Computed values

- ε-InSe (space group P-6m2): PET-MAD-S 1.6+D3(BJ) (machine-learned potential) atomic volume 29.3 Å^3/atom
- MgTe (space group Fm-3m): DFT-r2SCAN atomic volume 26.3 Å^3/atom; vs observed: MgTe (P63mc): volume 32.42 Å³/atom (diffraction)
- ordered RbCl0.5I0.5 (space group P4/mmm): revPBE+D3(BJ) atomic volume 36.6 Å^3/atom
- ordered Hg0.5Cd0.5S0.5Te0.5 (space group P3m1): CHGNet 0.3.0 (machine-learned potential) atomic volume 31.3 Å^3/atom
- LiNaS (space group F-43m): SevenNet-0 (machine-learned potential) atomic volume 20.2 Å^3/atom
- barium lanthanum niobium oxide Ba2LaNbO6 (space group C2/m): DFT-PBE atomic volume 16.5 Å^3/atom; vs observed: volume 16.10 Å³/atom (diffraction)
- ordered Sn0.5Ge0.5O2 (space group I4_1md): MACE-MPA-0+D3(BJ) (machine-learned potential) atomic volume 11.0 Å^3/atom
- SrHg intermetallic (space group R-3m): MACE-MPA-0 (machine-learned potential) atomic volume 32.8 Å^3/atom; vs observed: SrHg (Pm-3m): volume 30.16 Å³/atom (diffraction)